First-principles data

Crystal	Symmetry	System	Method	Result	experiment
Si₂CGe	I4̄2d, No. 122	+2% (001) biaxial strain, out-of-plane dimension fixed	r²SCAN	lowest zone-centre optic mode frequency (negative when imaginary) 164.4 1/cm	-
rock-salt InN	-	-	PBE	bulk modulus B 155 GPa	bulk modulus = 170 GPa
MnSe	P6₃/mmc, No. 194	-	r²SCAN	polycrystalline shear modulus in the Voigt-Reuss-Hill approximation 31.54 GPa; modulus of elasticity (Hill average) 81.72 GPa; largest on-site spin moment 4.320 Bohr magnetons; polycrystalline Poisson's ratio ν (Hill average) 0.295; longitudinal wave speed cL in a polycrystal 4.390 km/s	-
Sr₂HfSnO₆	P4/m, No. 83	(001) biaxial strain, ε = +1%	PBEsol	a 5.752 Å; unit-cell parameter c 4.117 Å; D_calc 6.931 g/cm3; average nearest-neighbor distance 2.175 Å; shortest bond length from Sr to its first coordination sphere 2.635 Å; longest Sr–neighbour distance in the first coordination sphere 2.876 Å	-
MoReS₄	-	sheet	r²SCAN	electronic density of states near the Fermi level (within about 0.2 eV) 0.548 states/eV per atom	-
Co5Ga2P	Pbam	-	PBE	formation energy from the elements -0.29 eV/atom	-
fluorite CdF₂	-	(111) biaxial strain, ε = +0.8%	LDA	cell volume per atom 12.4 Å3/atom	unstrained CdF2 (Fm-3m): volume = 13.03 Å³/atom (diffraction)
SiGe	P6₃/mmc, No. 194	-	GFN1-xTB (tight binding)	electronic density of states near the Fermi level (within about 0.2 eV) 0.495 states/eV per atom; ⟨vF⟩ 6.305 10⁵ m/s; ΔE relative to R3 368.4 meV atom⁻¹	-
Ge3Si3N8	Pm	+1.5% biaxial strain in the (001) plane, other dimensions held	HSE06@PBE	calculated direct band gap 4.663 eV	-
stannite Cu₂ZnSnSe₄	-	(001) biaxial strain, ε = +2.4%	r²SCAN	cell volume per atom 23.5 Å3/atom	unstrained Cu2ZnSnSe4 (I-42m): volume = 22.93 Å³/atom (diffraction)
TlAlBi₂	P4/mmm, No. 123	-	PBE	cell volume per atom 29.2 Å3/atom	-
Cs₂AgFeF₆	P3̄m1, No. 164	-	PBE+U	largest on-site spin moment 4.400 Bohr magnetons	-